Simulation summary

K2MnC2O6 [Fdd2] / r2SCAN / maximum site-projected spin moment 4.540 μB
InVO2 [Fd-3m] / PBE+U / maximum site-projected spin moment 1.980 μB
CaCr2Ge2O8 [P-3c1, #165] / PBE+U / maximum site-projected spin moment 2.870 μB
B4Co2Lu4Ni11 [Cmmm, #65] / PBE / maximum site-projected spin moment 0.680 μB
Ce2O6ScY [P3m1, #156] / LDA (VWN) / maximum site-projected spin moment 0.864 μB
Cr2F5 [C2/c, #15], -2.25% [010] uniaxial strain / PBE / maximum site-projected spin moment 3.609 μB / strain-induced change in total energy 3.476 meV atom⁻¹ / uniaxial stress (tension positive) -2.967 GPa [measured: unstrained Cr2F5 (C2/c): ordered moment = 3.59 μB (for Cr, 2 K, neutron powder diffraction)]
LaNdO3 [P3m1], +0.5% biaxial strain in the (0001) plane / PBE / maximum site-projected spin moment 2.800 μB / strain-induced change in total energy 0.481 meV atom⁻¹ / ⟨σ∥⟩ (tension positive) 1.002 GPa
Mn3NiO7 [R-3, #148] / r2SCAN / maximum site-projected spin moment 2.940 μB
Ba6Ru2CoO12 [Cm] / r2SCAN / maximum site-projected spin moment 2.660 μB
CrN [I4/mmm, #139], +2.4% equibiaxial strain in (001), other strain components zero / PBE / maximum site-projected spin moment 2.463 μB / strain-induced change in total energy 19.52 meV atom⁻¹ / ⟨σ∥⟩ (tension positive) 14.18 GPa [measured: unstrained CrN (phase not stated): ordered moment = 2.36 μB (for Cr, 4.2 K, low-temperature distorted phase, neutron diffraction)]
antiperovskite Fe3GaN [Pm-3m, #221], AFM, alternating (111) planes / PBE / maximum site-projected spin moment 1.760 μB / energy relative to the ferromagnetically initialized state 46.91 meV per Fe atom
CrHfN3Zr [P3m1, #156], -0.75% [1-100] uniaxial strain / HSE06 / maximum site-projected spin moment 2.492 μB